At the HSE06+D3(BJ) level, a two-dimensional crystal of Bi<sub>2</sub>Sb<sub>2</sub>S<sub>3</sub>Te<sub>3</sub> (Pm) (thickness of 2 layers) shows a calculated electronic band gap of 0.91 eV.
At the HSE level, the (0 0 1) surface of ordered RhAs<sub>0.5</sub>Sb<sub>0.5</sub> (P2<sub>1</sub>/c) (11.5 Å slab) shows a calculated electronic band gap of 0.00 eV.
According to GW (G₀W₀@r2SCAN), BeGeP<sub>2</sub> (Fdd2) has a calculated electronic band gap of 1.77 eV.
According to MS-PBEl, titanium bismuth antimonide (Ti<sub>4</sub>Bi<sub>3</sub>Sb) (R3) has a calculated electronic band gap of 0.00 eV.
Experiment gives bulk TiCo (Pm-3m) a band gap of 0 eV (a metal, no gap). At the HSE level, the (010) surface of TiCo (Pnma) (8.1 Å film) shows a calculated electronic band gap of 0.00 eV.
According to BEEF-vdW, Ca<sub>6</sub>AgGa<sub>5</sub> intermetallic (Cmmm) has a calculated electronic band gap of 0.00 eV.
At the HSE level, the (0 0 1) surface of barium iridium germanide (BaIrGe) (P2<sub>1</sub>3) (10.1 Å slab) shows a calculated electronic band gap of 0.00 eV.
At the N12-SX level, hafnium oxide (Hf<sub>2</sub>O) (Pnnm) shows a calculated electronic band gap of 0.00 eV.
According to HSE, the (1 1 0) surface of TaWGe<sub>2</sub>Si<sub>2</sub> (P4/mmm) (4.6 Å slab) has a calculated electronic band gap of 0.00 eV.
According to HSE, the (1 1 0) surface of Ir<sub>4</sub>CuAl<sub>5</sub> intermetallic (P4/mmm) (4.2 Å slab) has a calculated electronic band gap of 0.00 eV.
At the HSE06+D3 level, a two-dimensional crystal of Mo<sub>2</sub>S<sub>2</sub>SeTe (C2/m) (thickness of 2 layers) shows a calculated electronic band gap of 1.77 eV.
According to HSE, francium sodium silver sulfide (Fr<sub>4</sub>Na<sub>3</sub>AgS<sub>4</sub>) (C2/m) has a calculated electronic band gap of 2.27 eV.
According to HSEsol, the (10-10) surface of La<sub>6</sub>GaSn<sub>2</sub> intermetallic (P-62m) (21.2 Å slab) has a calculated electronic band gap of 0.00 eV.
According to HSE, BaCaIrGa intermetallic (R3m) has a calculated electronic band gap of 0.00 eV.
At the LDA level, the (0 0 1) surface of SbAlTe<sub>3</sub> (P-1) (21.5 Å slab) (remark: doubtful: the gap is so narrow that the bands may be crossed or inverted) shows a calculated electronic band gap of 0.03 eV.
According to GGA-PBEsol, Tl<sub>2</sub>HgSiTe<sub>4</sub> (I-42m) has a calculated electronic band gap of 0.16 eV.
According to HSE, Hf<sub>2</sub>AgPdCu<sub>2</sub> intermetallic (I4/mmm) has a calculated electronic band gap of 0.00 eV.
At the HISS level, the (1 0 1) surface of ScHf<sub>4</sub>Zn<sub>5</sub> intermetallic (P4/mmm) (9.6 Å slab) shows a calculated electronic band gap of 0.00 eV.
At the HISS level, the (11-20) surface of MgPb3S4 (R-3m) (4.0 Å film) shows a calculated electronic band gap of 3.33 eV.
According to BLYP, Hf3CoNi2Al3 (P-62m) has a calculated electronic band gap of 0.00 eV.
At the r2SCAN+D3(BJ) level, Hf<sub>3</sub>Se<sub>4</sub>Te<sub>2</sub> (C2/m) shows a calculated electronic band gap of 0.21 eV.
According to GGA-PBEsol, K2NaPb2Cl8 (P-1) (remark: doubtful: it relaxed to a cell whose proportions differ from the given one's by over 8%) has a calculated electronic band gap of 0.00 eV.
According to HSE06+D3(BJ), NbSe3 (P21/m) has a calculated electronic band gap of 0.00 eV.
Experimentally, GaTaO4 (P2/c) has a band gap of 4.61 eV (powder, diffuse reflectance). According to HSE, GaTaO4 (C2/m) has a calculated electronic band gap of 5.39 eV.
According to N12-SX, Ge3Si3C2 (Pmm2) has a calculated electronic band gap of 0.49 eV.
According to HSE, strontium titanium ruthenium oxide (Sr<sub>2</sub>TiRuO<sub>6</sub>) (Fm-3m) has a calculated electronic band gap of 0.00 eV.
At the HSE level, Sc6PtS2 (P-62m) shows a calculated electronic band gap of 0.00 eV.
According to r²SCAN, the (0001) surface of Na3ScBr6 (P-31c) (6.5 Å film) has a calculated electronic band gap of 3.98 eV.
According to GLLB-SC, WMo2SSe5 (Cm) has a calculated electronic band gap of 1.50 eV.
According to TM, zinc lead silicide (ZnPbSi) (F-43m) has a calculated electronic band gap of 0.00 eV.
According to HSE12, HfRhZn2 (Cmm2) has a calculated electronic band gap of 0.00 eV.
According to BEEF-vdW, the (1 1 0) surface of RuCu<sub>2</sub>Al<sub>3</sub> intermetallic (P4/mmm) (12.8 Å slab) has a calculated electronic band gap of 0.00 eV.